First-principles data

ReSTe [R3m], P = 2 GPa / PBE+D3(BJ) / volume 19.2 Å³/atom; vs experiment: ReSTe (F-43m) at ambient pressure: volume 21.19 Å³/atom (diffraction)
B1 indium(III) nitride, ε_[001] = +1.5%, uniaxial / DFT (LDA) / volume 12.2 Å³/atom; vs experiment: unstrained InN (P63mc): volume 15.39 Å³/atom (diffraction)
MgAl2O4 [Cmcm] / SCAN (remark: doubtful: it includes the strain energy of another functional's geometry) / energy relative to the R3m structure 49.86 meV/atom
iron platinum [P-6m2] / revTPSS / density of states within about 0.2 eV of the Fermi level 0.886 states/eV per atom / mean Fermi velocity 3.692 10⁵ m/s / spin polarisation near the Fermi level -58.35 % / largest spin moment on one atom 2.918 μB; vs experiment: FePt (CuAuI type, P4/mmm): ordered moment 2.8 μB (for Fe, 300 K, ordered, moment parallel to c, neutron diffraction)
BaPbHf2O6 [P4/mmm], (001) plane strained biaxially by -1% / PBE0@PBE / calculated band gap 5.65 eV
Cs2SnCdBr3Cl3 [Pmmm] / MACE-MPA-0 (machine-learned potential) / lowest optical phonon at the zone centre (negative if imaginary) -67.18 cm⁻¹
NaY2Zn8In [Pmm2] / DFT (PBE) / longest distance from Zn to its first shell of neighbours 3.221 Å
FeInO3 [R32], P = 4 GPa / DFT (PBEsol) / lattice constant a 5.246 Å / lattice constant c 13.89 Å / density 6.582 g/cm³ / mean distance to the nearest neighbour 2.009 Å / mean distance from the In site to its 6 nearest neighbours 2.174 Å
cubic perovskite strontium stannate / RPBE / calculated band gap 1.09 eV; vs experiment: SrSnO3 (orthorhombic perovskite, Pnma): band gap 4.27 eV (indirect)
Pb3SSeTe [I4mm] / PET-OMat-S (machine-learned potential) / volume 31.3 Å³/atom
ZrTiNb2N4 [R3m], +2% biaxial (0001) strain at constant perpendicular cell length / DFT (r2SCAN) / density of states within about 0.2 eV of the Fermi level 0.403 states/eV per atom / energy relative to the unstrained cell 16.36 meV/atom / mean in-plane stress, positive in tension 12.03 GPa
sodium telluride [P63/mmc] / DFT (r2SCAN) / bulk modulus 22 GPa
IrZr [Pm-3m] / DFT (PBE) / volume 18.0 Å³/atom; vs experiment: volume 18.26 Å³/atom (diffraction)
SiGe [P-3m1], -3% uniaxial strain along [0001] / DFT (PBEsol) / lowest optical phonon at the zone centre (negative if imaginary) 56.22 cm⁻¹
ZrRh [Pm-3m] / vdW-DF-C09 / formation energy -0.78 eV/atom
Si4GeCSn2 [Cm], (001) plane strained biaxially by -0.75% / revPBE+D3(BJ) / calculated band gap 0.00 eV
ZrHfO4 [P-4m2], (001) plane strained biaxially by +1% / PET-OMat-S (machine-learned potential) / energy relative to the unstrained cell 3.869 meV/atom / mean in-plane stress, positive in tension 5.352 GPa
TaWCo3Cu [R3m], (0001) plane strained biaxially by +0.5% / DFT (PBE) / volume 12.7 Å³/atom
Sn2Cd2SSe3 [Pm], P = 2 GPa / DFT (LDA) / density of states within about 0.2 eV of the Fermi level 0.146 states/eV per atom
ScInGa2O6 [R3], R3-ordered, unlike-pair fraction 54% / DFT (PBEsol) / volume 10.9 Å³/atom
TiVO4 [P-421m], ε_[110] = -1%, uniaxial / DFT (PBEsol) / net magnetic moment 0.17 μB/atom
CuMnO2 [P-1], (100) plane strained biaxially by -1.2% / DFT (PBEsol) (remark: doubtful) / hole mass (harmonic mean over directions) 2.206 m_e
KEuNi2As2 [P-3m1] / PET-OMat-S (machine-learned potential) (remark: without LO-TO splitting) / highest zone-center phonon frequency 249 cm-1
HfSSe, sheet, +3.2% uniaxial strain along a shortest lattice vector / DFT (PBE) (remark: doubtful) / mean electron effective mass 0.40 m_e